1. β-Li3TaO4 [C2/c], Co substituting for Li (site 3 of 3), 1 in 12: B1WC calculated maximum bandgap in the neighbourhood of the Fermi energy 3.045 eV, calculated E_LUMO − E_HOMO 3.045 eV, M_tot per cell 2 μ_B, maximum local spin moment 1.977 μ_B [measured: undoped Li3TaO4 (C2/c): smallest direct gap 4.85 eV (diffuse reflectance)]
2. Fe4Co3Ni [R-3m], neutral Fe antisite on the Co site (site 2 of 2), 32-atom cell: r²SCAN average outward displacement of the defect's nearest neighbors 0.002 Å, largest host-atom relaxation distance 0.008 Å
3. TiGeO4 [I-4m2], (100) surface plane, 7.4 Å film: DFT-LDA ionization potential 7.56 eV
4. Ti3VC2N2 [C2/m]: HSE mean density of states in a window of roughly ±0.2 eV centred on E_F 0.364 states/eV per atom
5. KLiRhF6 [P312], (11-20) surface plane, 7.8 Å film: SevenNet-0 (machine-learned potential) E_surf 0.63 J m-2
6. IrCo2Ni [I-4m2], neutral Co-site vacancy (site 1 of 2), 32-atom cell: r2SCAN+rVV10 mean density of states in a window of roughly ±0.4 eV centred on E_F 0.811 states/eV per atom, spin polarization near the Fermi level -43.83 %, M_tot per cell 43.33 μ_B, maximum local spin moment 2.145 μ_B
7. Ca2Ag [I4/mmm], (100) surface plane, 5.5 Å film: HISS (remark: doubtful: it includes the strain energy of another functional's geometry) E_surf 0.68 J m-2
8. TaNbWRu [F-43m]: PET-MAD-S 1.6 (machine-learned potential) Voigt–Reuss–Hill shear modulus 95.65 GPa, VRH Young's modulus 246.2 GPa, elastic tensor component C11 337.6 GPa, elastic tensor component C12 119.8 GPa, elastic tensor component C44 87.70 GPa, Poisson's ratio (Hill) 0.287